First-principles data

Co1 Fe2 Mn1 (P2/m), (001) in-plane biaxial strain of +2%, no out-of-plane cell relaxation | MEAM (force field) | E$_{strain}$: 11.69 meV/atom | average in-plane normal stress (+ tensile, − compressive): 7.647 GPa
La3ScGe3 (P-6m2) | SevenNet-l3i5 (machine-learned potential) | minimum optical phonon frequency ω$_{min}$ at the Γ point (imaginary modes negative): 69.23 1/cm
Ge5 N8 Si1 (Pm), (001) biaxial strain, ε = +1% | HSE06@PBE | calculated energy gap: 3.44 eV
SiGeO4 (Cmmm) | GGA-PBEsol | minimum optical phonon frequency ω$_{min}$ at the Γ point (imaginary modes negative): 171.3 1/cm
SnGeSi6 (P-42m), at 0.5 GPa | GFN1-xTB (tight binding) | minimum optical phonon frequency ω$_{min}$ at the Γ point (imaginary modes negative): 59.76 1/cm
Al1 N2 Sc1 (R-3m), +1% axial strain in the [11-20] direction | GGA-PBEsol (remark: doubtful) | electron effective mass: 0.35 mₑ
C4 Ge1 Si5 (Imm2), uniaxial strain ∥ [010]: -3%, transverse dimensions constant | rev-vdW-DF2 | DOS near E$_F$ (about ±0.2 eV): 0.069 states/eV per atom
W2CoPtP2 (Pmn21), -1.5% biaxial strain in the (001) plane | PET-MAD-S 1.6 (machine-learned potential) | atomic volume: 13.1 Å³/atom
Cd1 Mg2 (Cmcm) | LDA | atomic volume: 20.0 Å³/atom
Au5 Cu3 Sn8 (C2/m) | MACE-MPA-0 (machine-learned potential) | shear modulus (VRH average): 18.89 GPa | Hill-averaged Young's modulus: 52.16 GPa | Poisson's ratio (Hill): 0.381 | speed of sound (longitudinal, polycrystalline): 3.137 km s⁻¹ | polycrystalline transverse sound velocity: 1.377 km s⁻¹ | Debye temperature (elastic): 164.8 K
Ag1 Cu2 Ga1 (P4/mmm), (001) in-plane biaxial strain of +3%, no out-of-plane cell relaxation | LDA | DOS near E$_F$ (about ±0.2 eV): 0.295 states/eV per atom | average band velocity magnitude at E$_F$: 10.26 10⁵ m/s
TaNbSb2 (Cm) | GGA-PBE | E$_{form}$: -0.05 eV per atom
Cd3Be3SSe5 (P3m1) | HSEsol | calculated E$_g$^dir: 1.756 eV
Co1 F6 Rb1 Sc1 (Imma) | PBE+U | magnetization M: 0.00 μB/atom
Zn3S2Te (I-4m2), -4.5% biaxial strain in the (001) plane, other dimensions held | PW91 | calculated E$_g$^dir: 1.176 eV
Ge1 Pd1 Pt3 Si3 (Pm), +2% axial strain in the [010] direction | PET-OMat-S (machine-learned potential) | atomic volume: 15.7 Å³/atom
Mg1 Te2 Zn1 (P3m1) | GW (G₀W₀@PBE) | calculated E$_g$^dir: 2.154 eV
Fe1 La1 O3 (R3m) | GGA-PBE (remark: doubtful) | calculated energy gap: 0.63 eV
Hf1 O8 Si2 Zr1 (I-4m2), under +6.75% shear between [110] and [001] | PET-OMat-S+D3(BJ) (machine-learned potential) | E$_{strain}$: 16.60 meV/atom | stress in shear: 7.173 GPa
O3 Sc1 Ti1 (Pm-3m), under 4 GPa | SCAN | calculated energy gap: 0.00 eV
Ge1 Si1 (R-3m), constrained to the SiSn lattice | GGA-PBEsol | bulk modulus B$_0$: 20 GPa
Hf2 O8 Ti1 Zr1 (Pmm2), +1.5% axial strain in the [100] direction | AM05 | calculated energy gap: 2.06 eV
Mn1 P1 Se3 (R-3), under +3% shear between [11-20] and [1-100] | rev-vdW-DF2 | calculated E$_g$^dir: 0.859 eV; vs experiment: unstrained Mn1 P1 Se3 (R-3): band gap = 2.29 eV (295 K, optical transmission)
B1 N1 (P-6m2), -0.5% axial strain in the [11-20] direction | LDA | E$_{strain}$: 0.593 meV/atom | longitudinal stress in uniaxial tension (+) or compression (−): -4.538 GPa
In6 S1 Se5, ultrathin sheet, +2% uniaxial strain along the shortest lattice vector | r2SCAN+D3(BJ) | calculated energy gap: 1.92 eV
cubic antiperovskite Cu$_3$PdN, (110) biaxial strain, ε = +1.5% | rSCAN | DOS near E$_F$ (about ±0.2 eV): 0.095 states/eV per atom
SrTaSbO6 (F-43m) | GGA-PBE | atomic volume: 13.9 Å³/atom
Al1 Ga1 In2 O6 (Cm) | GGA-PBEsol | electron effective mass: 0.22 mₑ
delta2-MoN, under +3% shear between [0001] and [11-20] | GGA-PBEsol | mean nearest-neighbour distance: 2.130 Å | min. N–1NN distance: 2.130 Å | longest N–X distance (X = first-shell neighbor): 2.185 Å
O4 V1 W1 (Cmmm), FM state | GGA-PBEsol (remark: doubtful: it includes the strain energy of another functional's geometry) | E$_{form}$: -2.22 eV per atom
4H-SiC, (0001) biaxial strain, ε = +1.5% | GGA-PBEsol | E$_{strain}$: 8.347 meV/atom | average in-plane normal stress (+ tensile, − compressive): 8.394 GPa
C4 Hf3 Ti1 (P4/mmm) | GGA-PBEsol | E$_{form}$: -0.95 eV per atom